MgZnO2 (P3m1), neutral O vacancy (site 6 of 6), 36-atom cell by revPBE → theoretical largest energy gap near the Fermi level 2.020 eV, theoretical energy gap between occupied and unoccupied states 2.020 eV; vs experimental value: MgZnO2 (alloy, P63mc): band gap = 4.5 eV (film)
TiZrHf2S8, neutral Va_S (next to 1 Hf and 2 Ti) in a sheet, supercell size: 36 atoms by GGA-PBEsol (remark: doubtful: the moment doesn't fit the electron count, so bands are partly filled on this k-mesh) → theoretical largest energy gap near the Fermi level 0.921 eV, theoretical energy gap between occupied and unoccupied states 0.000 eV
Mo4S3Se2Te3 (Cm), P_Se (site 1 of 2), P doping level: 12.5% by r2SCAN+rVV10 → theoretical largest energy gap near the Fermi level 0.500 eV, theoretical energy gap between occupied and unoccupied states 0.000 eV
HfGeSi4N8 (I-4) by GGA-PBE → theoretical largest energy gap near the Fermi level 2.558 eV, theoretical energy gap between occupied and unoccupied states 2.558 eV
SiC (silicon carbide) (Imm2), -3% biaxial strain in the (110) plane by LDA → theoretical largest energy gap near the Fermi level 0.993 eV, theoretical energy gap between occupied and unoccupied states 0.993 eV; vs experimental value: unstrained SiC (hexagonal, P63mc): band gap = 3.0 eV (293 K)
TiGeO4 (Cmmm), N_O (next to 2 Ge and 1 Ti), N doping level: 25% by HSE → theoretical largest energy gap near the Fermi level 2.141 eV, theoretical energy gap between occupied and unoccupied states 2.141 eV, total magnetization of the cell 1 μB, largest local magnetic moment (spin contribution) 0.612 μB
Ti2ZrPb3O9 (Pm) by HSE → theoretical largest energy gap near the Fermi level 3.307 eV, theoretical energy gap between occupied and unoccupied states 3.307 eV
gamma-lithium nitridoborate, C_N, site fraction 1/8 by GGA-PBEsol (remark: doubtful) → theoretical largest energy gap near the Fermi level 1.956 eV
HgCdSSe (P3m1), neutral Va_Cd, supercell size: 36 atoms by HSE → theoretical largest energy gap near the Fermi level 0.593 eV, theoretical energy gap between occupied and unoccupied states 0.049 eV, largest local magnetic moment (spin contribution) 0.213 μB
WMoSe2Te2 (P-6m2), Ta substituting for Mo, 1 in 4 by LDA → theoretical largest energy gap near the Fermi level 0.664 eV, theoretical energy gap between occupied and unoccupied states 0.000 eV
BN (boron nitride) (Cmc2_1), +1.6% biaxial strain in the (11-20) plane by HSE06@PBE → theoretical largest energy gap near the Fermi level 6.519 eV, theoretical energy gap between occupied and unoccupied states 6.519 eV; vs experimental value: unstrained BN (phase not stated): band gap = 6.0 eV (indirect)
ScInN2 (P2/m), neutral Sc-on-In antisite (site 2 of 2), 24-atom cell by HSE03 → theoretical largest energy gap near the Fermi level 2.204 eV, theoretical energy gap between occupied and unoccupied states 2.204 eV
Ta2LiKO6 (R3), neutral Va_O (3-fold site), supercell size: 30 atoms by GGA-PBEsol (remark: doubtful: the moment doesn't fit the electron count, so bands are partly filled on this k-mesh) → theoretical largest energy gap near the Fermi level 2.016 eV, theoretical energy gap between occupied and unoccupied states 0.000 eV
chalcopyrite ZnGeP2 (I-42d), neutral P vacancy, 32-atom cell by GGA-PBEsol (remark: doubtful: the moment doesn't fit the electron count, so bands are partly filled on this k-mesh) → theoretical largest energy gap near the Fermi level 0.595 eV, theoretical energy gap between occupied and unoccupied states 0.000 eV; vs experimental value: undoped ZnGeP2 (I-42d): band gap = 2.0 eV (single crystal, absorption edge and electroreflectance)
In3Sc2Y2N7 (Imm2), C_N (site 1 of 7), C doping level: 7.14% by GGA-PBEsol (remark: doubtful: the moment doesn't fit the electron count, so bands are partly filled on this k-mesh) → theoretical largest energy gap near the Fermi level 0.655 eV, theoretical energy gap between occupied and unoccupied states 0.000 eV
ZrTi2GeO8 (Pm) by HSEsol → theoretical largest energy gap near the Fermi level 4.469 eV, theoretical energy gap between occupied and unoccupied states 4.469 eV
CdHg2Te3 (C2), neutral Cd_Hg, biaxially strained by -1.2% in the (001) plane (ordered-cell indices), supercell of 24 atoms by HSE06@PBE → theoretical largest energy gap near the Fermi level 1.042 eV, theoretical energy gap between occupied and unoccupied states 1.042 eV
TiSiO4 (titanium orthosilicate) (Cmmm) by GGA-PBE → theoretical largest energy gap near the Fermi level 1.142 eV, theoretical energy gap between occupied and unoccupied states 1.142 eV
GaInSeTe, ultrathin sheet by PBE+D3(BJ) → theoretical largest energy gap near the Fermi level 0.498 eV, theoretical energy gap between occupied and unoccupied states 0.498 eV
alpha-silicon nitride, O_N (site 1 of 4), site fraction 1/16 by GFN1-xTB (tight binding) (remark: doubtful) → theoretical largest energy gap near the Fermi level 2.760 eV; vs experimental value: undoped Si3N4 (P31c): optical gap = 5.6 eV (powder, diffuse reflectance edge)
W4Se7Te (P3m1), neutral Te_i, supercell size: 36 atoms by r²SCAN → theoretical largest energy gap near the Fermi level 0.550 eV, theoretical energy gap between occupied and unoccupied states 0.550 eV
SbBN2 (P-3m1), C substituting for N (next to 3 B), 1 in 16 by PW91 → theoretical largest energy gap near the Fermi level 0.646 eV, theoretical energy gap between occupied and unoccupied states 0.582 eV
kyanite (Al2SiO5), neutral Va_O (site 5 of 10), supercell size: 32 atoms by r2SCAN+rVV10 → theoretical largest energy gap near the Fermi level 3.939 eV, theoretical energy gap between occupied and unoccupied states 3.939 eV; vs experimental value: undoped Al2SiO5 (kyanite, P-1): band gap = 9.4 eV (300 K, normal-incidence specular reflectance)
SnHf2GeO8 (Immm), neutral Va_O (next to 1 Ge, 1 Hf and 1 Sn), supercell size: 36 atoms by GGA-PBE → theoretical largest energy gap near the Fermi level 1.291 eV, theoretical energy gap between occupied and unoccupied states 1.291 eV